{"compound": "BaSrS₂O₈", "space_group": "No. 148", "method": "r2SCAN meta-GGA", "electron effective mass [electron masses]": 0.48}
{"compound": "cobalt monosilicide", "space_group": "No. 62", "method": "HSE06 hybrid DFT", "volume [Å³ per atom]": 11.1}
{"compound": "half-Heusler ZrCoBi", "method": "PBEsol+DMFT", "largest lasting moment of a d shell in the paramagnet [μB]": 0.014, "largest instantaneous moment of a d shell [μB]": 1.352}
{"compound": "ZnIn₃AsS₄", "space_group": "No. 1", "method": "GGA-PBEsol", "remark": "doubtful", "mean electronic relative permittivity": 7.373, "long-wavelength refractive index (mean over directions)": 2.715}
{"compound": "Rb₄I₃BrF₄", "space_group": "No. 38", "system": "+0.5% uniaxial strain along [001]", "method": "MACE-MPA-0+D3(BJ) (machine-learned potential)", "volume [Å³ per atom]": 29.2}
{"compound": "LuNbO4", "space_group": "Cmc21", "method": "HSE06 hybrid DFT", "remark": "without LO-TO splitting", "highest zone-center phonon [cm⁻¹]": 923}
{"compound": "intermetallic Ti₄WRu", "space_group": "No. 123", "method": "optB88-vdW", "density of states within about 0.2 eV of the Fermi level [states/eV per atom]": 1.485}
{"compound": "Ca₂AuO₂Br", "space_group": "No. 166", "system": "-3% biaxial strain in the (0001) plane", "method": "r2SCAN meta-GGA", "energy relative to the unstrained cell [meV/atom]": 15.01, "mean in-plane stress, positive in tension [GPa]": -4.182}
{"compound": "B₂NSb", "space_group": "No. 160", "method": "r2SCAN meta-GGA", "density of states within about 0.2 eV of the Fermi level [states/eV per atom]": 0.104}
{"compound": "Cu₂GaAlO₄ (copper gallium aluminum oxide)", "space_group": "No. 164", "method": "PET-OMAD-S (machine-learned potential)", "remark": "without LO-TO splitting", "highest zone-center phonon [cm⁻¹]": 769}
{"compound": "Ca₅Au₂O₈ (calcium gold oxide)", "space_group": "No. 139", "method": "GGA-PBEsol", "remark": "doubtful", "static dielectric constant": 15.6}
{"compound": "Sc₃CuO₆ (scandium copper oxide)", "space_group": "No. 2", "system": "+3% biaxial strain in the (010) plane", "method": "DD-r2SCANH", "calculated band gap [eV]": 2.10}
{"compound": "MgZnO₂ (magnesium zinc oxide)", "space_group": "No. 141", "system": "-1.6% uniaxial strain along [001]", "method": "rigid-ion Morse (force field)", "volume [Å³ per atom]": 9.2}
{"compound": "wurtzite beryllia", "space_group": "No. 186", "system": "-1.5% uniaxial strain along [0001]", "expt.": "unstrained BeO (P63mc): volume = 6.90 Å³/atom (diffraction)", "method": "r2SCAN meta-GGA", "volume [Å³ per atom]": 6.8}
{"compound": "Li₂PbGeSe₄", "space_group": "No. 121", "method": "GGA-PBEsol", "electron effective mass [electron masses]": 0.32}
{"compound": "Ti2NbSe6", "space_group": "R-3", "method": "rVV10", "formation energy [eV per atom]": -0.97}
{"compound": "intermetallic TiWCu", "space_group": "No. 129", "method": "vdW-DF2", "density of states within about 0.2 eV of the Fermi level [states/eV per atom]": 0.554}
{"compound": "Cd₂SeTe", "space_group": "No. 166", "method": "PET-OMat-S (machine-learned potential)", "remark": "without LO-TO splitting", "highest zone-center phonon [cm⁻¹]": 139}
{"compound": "CaNi4O8", "space_group": "R-3m", "system": "-0.5% uniaxial strain along [0001]", "method": "PBEsol+DMFT", "largest lasting moment of a d shell in the paramagnet [μB]": 1.770, "largest instantaneous moment of a d shell [μB]": 1.838}
{"compound": "La₂CrMoO₈ (lanthanum chromium molybdenum oxide)", "space_group": "No. 5", "method": "r2SCAN meta-GGA", "remark": "doubtful", "formation energy [eV per atom]": -2.90}
{"compound": "YZrSn", "space_group": "P4/nmm", "method": "optB88-vdW", "volume [Å³ per atom]": 26.4}
{"compound": "SrFe₂Sb₂ (strontium iron antimonide)", "space_group": "No. 164", "method": "PBEsol+SOC", "density of states within about 0.2 eV of the Fermi level [states/eV per atom]": 0.642, "largest spin moment on one atom [μB]": 2.380, "largest orbital moment on one atom, in size [μB]": 0.087}
{"compound": "intermetallic Ni₂CuGa₃", "space_group": "No. 164", "method": "PET-OMat-S (machine-learned potential)", "volume [Å³ per atom]": 12.8}
{"compound": "Ra₂MgF₆ (radium magnesium fluoride)", "space_group": "No. 139", "system": "on the lattice of Ba2MgF6", "method": "GGA-PBEsol", "remark": "without LO-TO splitting", "highest zone-center phonon [cm⁻¹]": 559}
{"compound": "In₂AlNSb₂", "space_group": "No. 119", "method": "SCAN+rVV10", "density of states within about 0.2 eV of the Fermi level [states/eV per atom]": 0.234}
{"compound": "LaZrTaO6", "space_group": "P42nm", "method": "HSE06 hybrid DFT", "calculated band gap [eV]": 4.71}
{"compound": "MgZn₄Se₅ (magnesium zinc selenide)", "space_group": "No. 119", "method": "r2SCAN meta-GGA", "lowest optical phonon at the zone centre (negative if imaginary) [cm⁻¹]": 49.15}
{"compound": "intermetallic Ir₂PdGa₃", "space_group": "No. 123", "system": "+3% shear strain between [100] and [001]", "method": "r2SCAN meta-GGA", "remark": "without LO-TO splitting", "highest zone-center phonon [cm⁻¹]": 248}
{"compound": "intermetallic MnCuZn₆", "space_group": "No. 123", "method": "r2SCAN meta-GGA", "density of states within about 0.2 eV of the Fermi level [states/eV per atom]": 0.267, "spin polarisation near the Fermi level [%]": -23.89, "largest spin moment on one atom [μB]": 3.657}
{"compound": "diindium sulfide", "space_group": "No. 63", "system": "-3% biaxial strain in the (001) plane", "method": "r2SCAN+D4+SOC", "volume [Å³ per atom]": 23.0}
{"compound": "SrMg₂P₂ (strontium magnesium phosphide)", "space_group": "No. 164", "method": "GGA-PBEsol", "highest zone-centre vibration of the computed cell [cm⁻¹]": 312.0}
{"compound": "intermetallic ScTiZr₆Cu₄", "space_group": "No. 107", "method": "PET-MAD-S 1.6 (machine-learned potential)", "transverse speed of sound in a polycrystal [km/s]": 2.340, "elastic Debye temperature [K]": 294.2}